First-principles data

Calculations on CoCuAg in P3m1 with LDA (VWN) (remark: not the ground state) yield a total magnetic moment per atom of 0.52 μ_B/atom.

With PET-OMat-S (machine-learned potential), we obtain for ZnHgCdTe3 in Cc an atomic volume of 34.1 Å3/atom.

Calculations on AgLi3Cl3Br in I4mm ([110] axis strained by +2%, remaining dimensions unchanged) with DFT-PBE (remark: without LO-TO splitting) yield a highest optical phonon frequency at Γ of 283 cm^-1.

With DFT (LDA), we obtain for Cd2CuAg in P4/mmm an electronic DOS in a window of about ±0.2 eV centered on the Fermi energy of 0.276 states/eV per atom and a mean magnitude of the group velocity on the Fermi surface of 11.91 10⁵ m/s.

With DFT-PBE, we obtain for ZrGeSi2O8 in P2/m (-2% biaxial strain in the (100) plane) a longest Si bond length in the first coordination shell of 1.831 Å and an out-of-plane strain ε⊥ for the (100) orientation of 2.148 %.

Calculations on Ga3InSe2S2 in P3m1 with optB86b-vdW yield a harmonic mean of the directional hole effective masses of 0.279 m₀.

Calculations on ZrTiS4 in R-3m with DFT-PBEsol yield an atomic volume of 17.1 Å3/atom.

With r²SCAN+rVV10, we obtain for orthorhombic PdS2 (remark: without LO-TO splitting) a highest optical phonon frequency at Γ of 476 cm^-1. In the lab, PdS2 (Pbca) shows a highest zone-centre phonon of 482 cm⁻¹ (film, 10 nm, polarized Raman).